Calculated properties

Formula  Space group  Case  Method  Result  lab value
monoclinic RbAg3S2  C2/m  -  r²SCAN  average volume per atom 23.2 Å^3/atom  volume = 23.08 Å³/atom (diffraction)
ZrRhSn  P-62c  Rh and Sn on each other's sites, charge: 0  r²SCAN  defect formation energy E_form of a closely spaced antisite pair 2.09 eV  -